Simulation summary

hexagonal ZnC (No. 194) was studied in HISS, where its density of states N(E) averaged over approximately E$_{F}$ ± 0.4 eV equals 0.115 states/eV per atom.
The (010) surface of KNaTl2O2 (Cm) (3.5 Å film) was studied in r2SCAN+D3(BJ)-ATM, where its calculated band-gap energy equals 2.22 eV.
Bi substituting for Mo (11-fold site) in MoAl4 (Cm) (1 in 6) was studied in PET-OMat-S (machine-learned potential), where its energy of substitution equals 3.56 eV.
CaLa2SbN (P4/mmm) was studied in r2SCAN+SOC, where its density of states N(E) averaged over approximately E$_{F}$ ± 0.4 eV equals 0.653 states/eV per atom.
Co$_{Ga}^{0}$ in tetragonal SrCo$_{2}$Ga$_{2}$ (No. 139) (25-atom supercell, referenced to the pure elements) was studied in PET-OMat-S (machine-learned potential), where its ΔE$_{f}$ equals 1.45 eV.
Within HSE12s, V$_{C}^{0}$ (next to 6 W) in trigonal NbWAlC (No. 164) (32-atom supercell) is found to have a density of states N(E) averaged over approximately E$_{F}$ ± 0.4 eV of 0.294 states/eV per atom.
Se$_{N}$ (site 1 of 4) in monoclinic Hf$_{3}$N$_{2}$O$_{3}$ (No. 8) (1/8 substitution) was studied in DFT (r2SCAN) (remark: doubtful: a label or description may not fit the structure that was computed), where its average distance from the impurity site to the 4 nearest atoms equals 2.754 angstrom.
Within DFT (r2SCAN), V$_{Zr}^{0}$ (next to 6 Mg and 6 Zr) in tetragonal Mg$_{4}$Zr$_{5}$ (No. 139) (27-atom supercell) is found to have a mean outward relaxation of the nearest neighbours around the defect of 0.008 angstrom and a largest displacement magnitude among host-lattice atoms of 0.146 angstrom.
V$_{Hf}^{0}$ (site 3 of 3) in tetragonal Hf$_{3}$Zr$_{2}$VN$_{6}$ (No. 99) (48-atom supercell) was studied in PBEsol+DMFT (remark: not the ground state), where its maximum long-time d-shell magnetic moment in the paramagnetic phase equals 2.407 Bohr magnetons and its maximum instantaneous local moment of a d shell equals 2.689 Bohr magnetons.
Within DFT (r2SCAN), Mo2RhCo (P4/mmm) is found to have a density of states N(E) averaged over approximately E$_{F}$ ± 0.4 eV of 0.647 states/eV per atom.
tetragonal UCuPO (No. 129) was studied in DFT (r2SCAN), where its density of states N(E) averaged over approximately E$_{F}$ ± 0.2 eV equals 0.721 states/eV per atom, its spin polarization near the Fermi level equals 95.58 % and its maximum local spin moment equals 2.045 Bohr magnetons. Experiment gives it an ordered moment of 2.42 μB (for U, 2 K, neutron powder diffraction).
Within DFT-PBEsol, monoclinic Fe$_{3}$WB$_{4}$ (No. 7) is found to have a formation energy of -0.36 eV/atom.
Within DFT-PBEsol, Ga$_{Pt}$ in Cu3Au-type PtCu$_{3}$ (1/8 substitution) is found to have a density of states N(E) averaged over approximately E$_{F}$ ± 0.4 eV of 0.335 states/eV per atom.
C$_{i}^{0}$ in cubic Li$_{3}$BaNb$_{4}$O$_{12}$ (No. 204) (40-atom supercell) was studied in DFT-PBEsol, where its density of states N(E) averaged over approximately E$_{F}$ ± 0.4 eV equals 0.145 states/eV per atom.
Sb$_{Se}$ (site 3 of 4) in trigonal TiSnS$_{2}$Se$_{2}$ (No. 156) (1/16 substitution) was studied in DFT (r2SCAN) (remark: doubtful: it includes the strain energy of another functional's geometry), where its energy of substitution equals 1.58 eV.
Cs$_{Rb}^{0}$ (site 2 of 2) in monoclinic ordered Cs$_{0.2}$Rb$_{0.8}$F (No. 12) (30-atom supercell, referenced to the pure elements) was studied in r2SCAN+D3(BJ), where its ΔE$_{f}$ equals 0.08 eV.